First-principles data

The (010) facet of CdHg<sub>2</sub>ZnS<sub>4</sub> (Cm) (film thickness 4.1 Å) was studied in PBE+D4, where its electron affinity equals 4.2 eV.

HfZr<sub>2</sub>TiN<sub>4</sub> (P4/mmm) was studied in DFT (PBE), where its elastic constant C33 equals 562.1 GPa, its elastic constant C44 equals 124.8 GPa and its Poisson's ratio (Hill average) equals 0.244.

Li<sub>4</sub>SrN<sub>2</sub> (I4<sub>1</sub>/amd) was studied in DFT (PBEsol), where its hole mass (harmonic mean over directions) equals 4.307 m_e.

Within AM05, Hg incorporated on the In sublattice (Hg<sub>In</sub>) in Cu<sub>2</sub>InAlO<sub>4</sub> (R-3m) (substituted fraction x = 1/4) (remark: doubtful: a missing or small moment may come from starting with too little spin, or none) is found to have a net spin moment of the cell of 0.000 μB and a largest spin moment on one atom of 0.000 μB.

Experiment gives the (110) surface of Ir (Fm-3m) a work function of 5.42 eV (single crystal, (110) face, recommended value from a review of measurements). Within r2SCAN+rVV10, the (110) facet of Ir (film thickness 8.1 Å) is found to have a work function of 5.0 eV.

Within DFT (PBE), the (11-20) facet of trigonal LiNbO<sub>3</sub> (film thickness 5.2 Å) is found to have an ionization potential of 6.7 eV.

Within DFT (PBEsol), Nb<sub>2</sub>CN (P4/mmm) is found to have a lattice constant a of 3.118 Å, a lattice constant c of 4.420 Å, a density of 8.187 g/cm³, a mean distance to the nearest neighbour of 2.205 Å and a shortest distance between two atoms of 2.205 Å.

The (100) surface of AgCoAl (I4mm) (7.2 Å film) was studied in DFT (PBE), where its density of states within about 0.2 eV of the Fermi level equals 0.990 states/eV per atom.